Calculated properties

- Ge3 Se1 Te2 in P3m1: r2SCAN formation energy from the elements -0.07 eV atom⁻¹
- Ba2 Ir1 Ni1 in R3m: r2SCAN+D3(BJ) DOS near EF (about ±0.2 eV) 0.525 states/eV per atom, Fermi velocity averaged over the Fermi surface 2.806 10⁵ m/s, degree of spin polarisation around EF 7.09 %, largest single-site spin moment (m_max) 0.078 μ_B
- Al2 Ba1 Se2 Te2 in Cccm: PBEsol+D3 (remark: doubtful: it includes the strain energy of another functional's geometry) formation energy from the elements -1.03 eV atom⁻¹
- Bi1 I1 S1 in P3m1: rVV10 (remark: without LO-TO splitting) maximum zone-center phonon frequency (no LO-TO splitting) 226 cm⁻¹; vs measured: Bi1 I1 S1 (orthorhombic paraelectric, Pnma): highest zone-centre phonon 285 cm⁻¹ (film, Raman)